DFT results

With DFT-PBEsol, we obtain for AsBa2Li2P (P-6m2, hexagonal) (remark: doubtful) a static dielectric constant of 30.5.
Calculations on MgCd2ZnS4 (R3m) with DFT-PBEsol yield a static dielectric constant of 8.9.
With DFT-PBEsol, we obtain for Ba6S3SeTe2 (C2, monoclinic) a static dielectric constant of 16.3.
Calculations on InN3ScY (I4mm, tetragonal) with DFT-PBEsol (remark: doubtful) yield a static dielectric constant of 80.1.
With DFT-PBEsol, we obtain for Cd2MgTe3 (Cmc2_1, orthorhombic) (-2.25% axial strain along [001] at fixed cross-section) a static dielectric constant of 9.7.
Calculations on ClN3Pb (P2_1/m, monoclinic) (under uniaxial strain of +0.8% in the [001] direction) with DFT (r2SCAN) yield a static dielectric constant of 43.0.
With DFT (r2SCAN), we obtain for AlLiS4Zn2 (I-42m, tetragonal) a static dielectric constant of 7.5.
Calculations on Cs2CoS2F (P-3m1) with DFT (r2SCAN) yield a static dielectric constant of 10.8.
Calculations on K2ZnO2 (Ibam) with DFT (r2SCAN) yield a static dielectric constant of 11.8.
With DFT (r2SCAN), we obtain for AlCsSSe (Ama2, orthorhombic) (under uniaxial strain of -0.5% in the [001] direction) a static dielectric constant of 6.7.
Calculations on Cd2P3SbSi2 (C2, monoclinic) with DFT-PBEsol (remark: doubtful) yield a static dielectric constant of 15.2.
Calculations on Al4InP2Sb3 (Cm, monoclinic) with DFT-PBEsol (remark: doubtful) yield a static dielectric constant of 14.0.
Calculations on K5AuI4 (C2/m) with DFT (r2SCAN) yield a static dielectric constant of 5.3.
With DFT-PBEsol, we obtain for Al2GaIn3P6 (Pmm2, orthorhombic) a static dielectric constant of 12.6.
With DFT-PBEsol, we obtain for LiO4RbZn3 (Cm, monoclinic) a static dielectric constant of 11.3.
With DFT (r2SCAN), we obtain for AsPPdRb2 (P2_1/m, monoclinic) (+1.2% (001) biaxial strain) a static dielectric constant of 11.4.
With DFT-PBEsol, we obtain for Rb2Na2STe (P4mm) a static dielectric constant of 9.5.
Calculations on Al3GaP4 (Amm2, orthorhombic) with r²SCAN+D3(BJ) yield a static dielectric constant of 9.7.
With DFT-PBEsol, we obtain for perovskite LaLuO3 (+2% (001) biaxial strain) a static dielectric constant of 34.6. Experiment gives unstrained LaLuO3 (perovskite, Pnma) a static permittivity of 22 (single crystal).
With DFT (r2SCAN), we obtain for FrGaO2 (I-42d) a static dielectric constant of 13.1.
Calculations on C3Cd2N6Zn (C2/m, monoclinic) (+2% (010) biaxial strain) with r²SCAN+D3(BJ)-ATM yield a static dielectric constant of 16.3.
With DFT-PBEsol, we obtain for BCu2GaSe4 (I-4, tetragonal) (remark: doubtful) a static dielectric constant of 12.5.
Calculations on MgHg2S3 (Cmc21) with DFT-PBEsol (remark: doubtful) yield a static dielectric constant of 13.7.
Calculations on NaMgBN2 (I-4m2) (-2.25% uniaxial strain along [001]) with DFT (r2SCAN) yield a static dielectric constant of 5.7.
With r²SCAN+D3(BJ)-ATM, we obtain for monoclinic CaGe2O5 a static dielectric constant of 11.3. Experimentally, CaGe2O5 (phase not stated) has a static permittivity of 10.9 (ceramic, at 10 GHz).
Calculations on NaIrS2 (R3m) with DFT (r2SCAN) yield a static dielectric constant of 11.6.
With DFT-PBEsol, we obtain for Cl4RbSTa (C2, monoclinic) a static dielectric constant of 8.0.
With DFT (r2SCAN), we obtain for CsH2N (P1, triclinic) a static dielectric constant of 7.8.
With DFT-PBEsol, we obtain for tetragonal scheelite BiO4V (+2% biaxial (001) strain at constant perpendicular cell length) a static dielectric constant of 125.4. In the lab, unstrained BiO4V (C2/c) shows a static permittivity of 68 (polycrystal, microwave measurement at 5 GHz).
With DFT-PBEsol, we obtain for F6HfMg (Fm-3m, cubic) a static dielectric constant of 5.2.
With r²SCAN+D3(BJ), we obtain for H3Na2Rb (Immm, orthorhombic) a static dielectric constant of 7.8.
With DFT-PBEsol, we obtain for HLiS (Ama2, orthorhombic) (at the lattice parameters of LiHSe) a static dielectric constant of 5.9.